Simulation summary

Crystal  Symmetry  System  Theory  Volume per atom [A^3/atom]  lab value
Al4Ga3InP8  R3m, No. 160  -  DFT-PBEsol  20.9  -
MoN2V  Pnnm, No. 58  -  PET-MAD-S 1.6 (machine-learned potential)  9.4  -
PNS  P32  -  DFT-r2SCAN  16.3  -
HgZn2SeTe2  Imm2  -0.5% uniaxial strain along [010]  DFT-r2SCAN  28.7  -
MgVGe  P4/nmm  at 4 GPa  vdW-DF3-opt1  15.7  -
ordered ZnS0.5Se0.5  I-42d, No. 122  -1% biaxial strain in the (110) plane  MACE-MPA-0 (machine-learned potential)  21.7  -
LiO  P-62m, No. 189  -  LAK  8.1  LiO (P63/mmc): volume = 8.37 Å³/atom (diffraction)
Cu4OSe  P-43m, No. 215  -  DFT (LDA)  16.3  -